First-principles data

Within PBEsol, AlGaB2N4 [#160] (biaxially strained by +1% in the (0001) plane) (remark: without LO-TO splitting) is found to have a highest zone-center phonon of 1141 cm⁻¹.

TiCd2Se2S2 [#42] was studied in r2SCAN, where its formation energy equals -0.95 eV per atom.

cobalt gallium selenide (CoGa2Se4) [#121] (fixed MnGa2Se4 cell) was studied in PBEsol+DMFT, where its calculated band gap equals 1.30 eV.

the Pd-Pt-Ag compound PdPt5Ag2 [#71] (+0.8% strain applied along the [001] axis) was studied in rMS-RPBEl, where its density of states within about 0.2 eV of the Fermi level equals 0.933 states/eV per atom, its energy relative to the unstrained cell equals 0.404 meV/atom and its uniaxial stress, positive in tension equals 1.248 GPa.

Within HSE06, the Ta-Ag-Pt-Zn compound TaAgPtZn [#119] (remark: doubtful: it relaxed to a cell whose proportions differ from the given one's by over 8%) is found to have a formation energy of -0.21 eV per atom.

Co2GaGe [Fm-3m] was studied in HSE06, where its volume equals 11.9 Å³ per atom.

InAlGa2O6 [Cm] was studied in rMS-RPBEl, where its calculated band gap equals 2.43 eV.

Cu2ZnSnS2Te2 [Fmm2] (at 8 GPa) was studied in PET-OMat-S (machine-learned potential), where its lowest optical phonon at the zone centre (negative if imaginary) equals 28.86 cm⁻¹.

Within optB86b-vdW, the Ru-Ni compound Ru2Ni [#139] is found to have a density of states within about 0.2 eV of the Fermi level of 1.235 states/eV per atom, a mean Fermi velocity of 3.700 10⁵ m/s, a Drude plasma energy (mean over directions) of 6.601 eV, a Drude plasma energy (in the basal plane) of 7.168 eV, a Drude plasma energy (along c) of 5.287 eV and a resistivity times mean free path, ρλ (mean over directions) of 4.885 10⁻¹⁶ Ω m².

barium strontium hafnium oxide (BaSrHf2O6) [#146] (external pressure of 2.5 GPa) was studied in PBEsol, where its volume equals 14.8 Å³ per atom.

the Ta-Al-Pb compound Ta2Al3Pb [#69] was studied in LDA, where its density of states within about 0.2 eV of the Fermi level equals 0.381 states/eV per atom.

the W-Rh compound W3Rh [#225] was studied in PBEsol (remark: without LO-TO splitting), where its highest zone-center phonon equals 176 cm⁻¹.

Within BEEF-vdW, the Sc-Hg-In compound Sc2HgIn [#225] (remark: without LO-TO splitting) is found to have a highest zone-center phonon of 176 cm⁻¹.

gadolinium vanadium oxide (GdVO4) [#125] (-3% strain applied along the [110] axis) was studied in HISS (remark: without LO-TO splitting), where its highest zone-center phonon equals 886 cm⁻¹. As measured, unstrained GdVO4 (I41/a) has a highest zone-centre phonon of 830 cm⁻¹ (Raman).

Within r2SCAN, rubidium palladium silver fluoride (Rb2PdAgF6) [#225] is found to have a volume of 16.3 Å³ per atom.

Within r2SCAN-L, yttrium titanium nitride (YTiN2) [#166] is found to have a volume of 11.7 Å³ per atom.

Within HSE06, Ag2SrSiSTe3 [#8] is found to have a mean distance from the Sr site to its 7 nearest neighbours of 3.511 Å.

Ge2Zn3O5 [#8] was studied in PBEsol, where its formation energy equals -1.24 eV per atom.

Within PBEsol, SiO2 [#5] is found to have a static dielectric constant of 3.5. As measured, SiO2 (amorphous, vitreous silica) has a static permittivity of 3.8 (293 K).

Al2PAs [C2/m] was studied in PET-OMAD-S (machine-learned potential), where its volume equals 22.3 Å³ per atom.

wurtzite GaP (+1.5% (10-10) biaxial strain, out-of-plane dimension fixed) was studied in r2SCAN, where its static dielectric constant equals 11.5. Measurements on unstrained GaP (zincblende, F-43m) find a static permittivity of 11.1 (300 K).

InAlGaB2N5 [#8] was studied in r2SCAN+D3(BJ), where its electron effective mass equals 0.37 electron masses.

Within PBEsol, rubidium cadmium phosphide (RbCdP) [#194] is found to have an elastic constant C33 of 37.53 GPa, an elastic constant C44 of 13.93 GPa, a Poisson's ratio (Hill average) of 0.235, a longitudinal speed of sound in a polycrystal of 3.736 km/s, a transverse speed of sound in a polycrystal of 2.198 km/s and an elastic Debye temperature of 235.4 K.

Within HISS+SOC, Ga4Te3Se [P3m1] is found to have a calculated smallest direct gap of 1.239 eV.